According to DFT (PBEsol), Na2Ba2BiSb in P-4m2 has a volume of 40.8 Å^3/atom.
According to LAK, MoPt2-type WPt<sub>2</sub> has a volume of 15.5 Å^3/atom.
At the HSE06 hybrid DFT level, orthorhombic BeHg<sub>2</sub>Se<sub>2</sub>Te in Imm2 shows a volume of 26.5 Å^3/atom.
According to r²SCAN+D3(BJ), AsSeCl in P3m1 has a volume of 23.9 Å^3/atom.
According to DFT (PBEsol), monoclinic MgPd<sub>2</sub>Ag in C2/m has a volume of 15.5 Å^3/atom.
According to DFT (PBEsol), orthorhombic V<sub>4</sub>NiPd in Cmmm has a volume of 12.7 Å^3/atom.
According to rVV10, monoclinic Hf<sub>2</sub>TiSe<sub>6</sub> in C2/m has a volume of 24.7 Å^3/atom.
According to r2SCAN meta-GGA, monoclinic NaLi<sub>3</sub>Be<sub>2</sub>Te<sub>4</sub> in Cm has a volume of 23.3 Å^3/atom.
According to PET-MAD-S 1.6 (machine-learned potential), trigonal InAl<sub>5</sub>P<sub>4</sub>As<sub>2</sub> in P3m1 has a volume of 22.1 Å^3/atom.
According to r²SCAN+D3(BJ)-ATM, rhombohedral GaAlO<sub>3</sub> in R-3 has a volume of 9.0 Å^3/atom.
According to HSE06 hybrid DFT, rhombohedral Nb<sub>2</sub>AuC in R3m has a volume of 14.8 Å^3/atom.
According to HSE06 hybrid DFT, monoclinic Ga<sub>4</sub>AlP<sub>3</sub>NSb in Cm has a volume of 19.6 Å^3/atom.
At the optB88-vdW level, trigonal Os<sub>3</sub>As<sub>2</sub> in P-3m1 shows a volume of 16.0 Å^3/atom.
According to rigid-ion Morse (force field), hexagonal ordered Mg<sub>0.5</sub>Zn<sub>0.5</sub>O in P-6m2 (at 3 GPa) has a volume of 10.8 Å^3/atom.
According to OFR2, Ag2Al2SSe3 in C2 (+1.2% uniaxial strain along [100]) has a volume of 23.2 Å^3/atom.
At the r²SCAN+rVV10 level, ThCr2Si2-type BaRu<sub>2</sub>As<sub>2</sub> in I4/mmm shows a volume of 21.2 Å^3/atom.
At the r2SCAN meta-GGA level, tetragonal Ba<sub>2</sub>GeTe<sub>2</sub>F<sub>2</sub> in P-4m2 shows a volume of 29.4 Å^3/atom.
At the DFT-LDA level, cubic TiFeNiAl in F-43m (+1.5% biaxial strain in the (001) plane) shows a volume of 11.9 Å^3/atom.
At the r2SCAN meta-GGA level, Mo2C in Pnnm shows a volume of 12.4 Å^3/atom.
At the DFT (PBEsol) level, cubic cadmium(II) oxide in Pm-3n shows a volume of 20.1 Å^3/atom. When CdO (Fm-3m) is measured, the volume is 12.94 Å³/atom (diffraction).
According to EAM (force field), TiNiAl2 in P4/mmm (remark: doubtful: it relaxed to a cell whose proportions differ from the given one's by over 8%) has a volume of 15.5 Å^3/atom.
At the r2SCAN meta-GGA level, orthorhombic Cd<sub>4</sub>SSe<sub>2</sub>Te in Cmmm shows a volume of 23.5 Å^3/atom.
According to r2SCAN meta-GGA, trigonal Li<sub>2</sub>Nb<sub>2</sub>Se<sub>3</sub>S in P3m1 has a volume of 17.6 Å^3/atom.
At the HISS level, tetragonal Ag<sub>2</sub>ZnPbTe<sub>4</sub> in I-42m shows a volume of 32.7 Å^3/atom.
At the DFT (PBEsol) level, cubic ScRhCu<sub>4</sub> in F-43m shows a volume of 13.0 Å^3/atom.
At the DFT-LDA level, cubic Mn<sub>2</sub>FeGa (remark: doubtful) shows a volume of 11.0 Å^3/atom.
At the DFT (PBEsol) level, tetragonal ordered GaSb<sub>0.2</sub>As<sub>0.8</sub> in I-4m2 shows a volume of 23.8 Å^3/atom.
At the HSE06 hybrid DFT level, Ca2BN2H in R-3m shows a volume of 15.7 Å^3/atom. When Ca2BN2H (Pnma) is measured, the volume is 14.04 Å³/atom (diffraction).
According to r2SCAN meta-GGA, tetragonal WMoGeSi<sub>3</sub> in P4/mmm has a volume of 13.8 Å^3/atom.
At the DFT (PBEsol) level, Li4CaP2 in R-3m shows a volume of 16.2 Å^3/atom.
According to HSE12, orthorhombic Ca<sub>2</sub>Pt<sub>5</sub>AuAl<sub>4</sub> in Cmmm (+1.5% uniaxial strain along [001]) has a volume of 18.0 Å^3/atom.
At the HSE06 hybrid DFT level, β-MoSi2 in P6222 (-2.4% biaxial strain in the (10-10) plane) shows a volume of 12.7 Å^3/atom. Measurements on unstrained MoSi2 (I4/mmm) find a volume of 13.42 Å³/atom (diffraction).